Zr2CoAl3 (R-3m) by r2SCAN meta-GGA => net magnetization 0.00 μ_B/atom
LaCrGe3 (P63/mmc) by r2SCAN meta-GGA => net magnetization 0.00 μ_B/atom [experiment: saturation moment per atom 0.25 μB (hexagonal)]
Li₄SbO₅ (P1̄, triclinic) by DFT (PBE) => net magnetization 0.10 μ_B/atom
K2LiBO3 (C2) by HSE06 hybrid DFT => net magnetization 0.00 μ_B/atom